Calculated properties

Ba2CN2Br2 in C2/m by DFT-r2SCAN → average electronic part of the relative permittivity 3.188, static refractive index n(0) averaged over directions 1.785
omega-niobium metal in P6/mmm by DFT (LDA) (remark: without LO-TO splitting) → highest Γ-point phonon frequency 202 1/cm
Hg2SnPbAs4 in I-42m by DFT (LDA) (remark: without LO-TO splitting) → highest Γ-point phonon frequency 215 1/cm
BaMgAg2Al2 in P-3m1 by DFT-HSE06 → volume per atom 24.4 A^3/atom
TiRh2Zn in Fm-3m by DFT-PBEsol → λ 0.072, electronic MFP λe (T = 300 K) 33.84 nm
LaAg3Al2 in P6/mmm by DFT-r2SCAN → volume per atom 20.2 A^3/atom [measured: volume = 20.21 Å³/atom (diffraction)]
Co7Al in Fm-3m, +0.75% uniaxial strain along [001] by DFT-PBEsol (remark: without LO-TO splitting) → highest Γ-point phonon frequency 386 1/cm
ScHBrI in P6_3mc by r2SCAN+D3(BJ) → calculated smallest direct gap 2.737 eV
Pd3Si2 in R-3m, +2.4% biaxial strain in the (0001) plane by DFT-r2SCAN → strain along the (0001) plane normal -1.891 %
HfNb2Si2C5 in R3m by PET-OMat-S (machine-learned potential) (remark: without LO-TO splitting) → highest Γ-point phonon frequency 806 1/cm
infinite-layer SrCuO2, +1.6% biaxial strain in the (001) plane, other dimensions held by DFT-r2SCAN (remark: without LO-TO splitting) → highest Γ-point phonon frequency 459 1/cm [measured: unstrained SrCuO2 (Cmcm): highest zone-centre phonon = 580 cm⁻¹ (single crystal, polarized far-infrared reflectivity fit)]
W2RuCu in Cmmm by HISS (remark: doubtful) → Fermi-surface average of vF 6.741 10⁵ m/s